Calculated properties

At the BEEF-vdW level, BaMnF₄ in Cmc2₁ shows an elastic stiffness c33 of 68.2 GPa, an elastic stiffness c44 of 13.6 GPa and an elastic stiffness c66 of 18.9 GPa. At the SCAN level, CsCl-type YMg shows an a-axis length of 3.802 angstrom. As measured, it has a = 3.796 Å (experiment quoted from Pearson's Handbook). According to revTPSS, farringtonite (Mg₃(PO₄)₂) has a calculated minimum vertical gap between the valence and conduction bands of 5.50 eV. At the r2SCAN0 level, K₂SO₄ in Pnma shows an incompressibility of 35 GPa. According to revPBE+D3, ZrB₁₂ in Fm3̄m has an average volume per atom of 7.5 A^3/atom. Experimentally, ZrB12 (Fm-3m) has a volume of 7.81 Å³/atom (140 K, diffraction). At the HSE06 hybrid DFT level, mullite-type Bi₂Fe₄O₉ shows a calculated band gap of 3.60 eV. In the lab, it shows a band gap of 2.1 eV (approximate value). According to SCAN, Tl₄PbTe₃ in I4/mcm has a calculated minimum vertical gap between the valence and conduction bands of 0.30 eV. Measurements on Tl4PbTe3 (I4/mcm) find a band gap of 0.19 eV (tetragonal, single crystal, ellipsometry / UV-vis diffuse reflectance). According to HSE06 hybrid DFT, Cr₂SiO₄ in Fddd has a heat of formation of -2.35 eV/atom. According to LAK, Tl₂O₃ in Ia3̄ has an a-axis length of 10.747 angstrom. Experiment gives it a = 10.59 Å (D5_3 (bixbyite type), diffraction). According to optB88-vdW, Reuss's bound, as under hydrostatic pressure, Ca₂N in R3̄m has an incompressibility of 35 GPa. When it is measured, the bulk modulus is 45 GPa (synchrotron powder XRD in a diamond-anvil cell at room temperature). At the optB88-vdW level, chrysoberyl (BeAl₂O₄) shows a calculated band gap of 6.39 eV. In experiments on it, the band gap is 9.0 eV (chrysoberyl, single crystal). According to B3LYP, KCl has an electronic part of the relative permittivity (εel) of 2.18. Measurements on it find an electronic permittivity of 2.1 (NaCl type, infrared reflectivity oscillator fit). At the revPBE+D3 level, palmierite-type Ba₃V₂O₈ (remark: the highest of several in any direction) shows a LO phonon frequency at Γ of 908 cm-1. At the DD-r2SCANH with spin-orbit coupling level, fangite (Tl₃AsS₄) (at the r2SCAN+rVV10 geometry) shows a calculated band gap of 2.37 eV. As measured, it has a band gap of 1.8 eV. According to RPBE, orthorhombic ZnGeN2 in Pna21 has a calculated minimum vertical gap between the valence and conduction bands of 1.56 eV. In the lab, ZnGeN2 (Pna21) shows a band gap of 3.3 eV (orthorhombic). According to PET-OMATPES (a learned potential that was trained on r2SCAN), at its own relaxed structure and not DFT's, A15 V₃Sn has a heat of formation of -0.11 eV/atom. Experiment gives it a formation enthalpy of -66.9 kJ/mol (cubic, 298 K).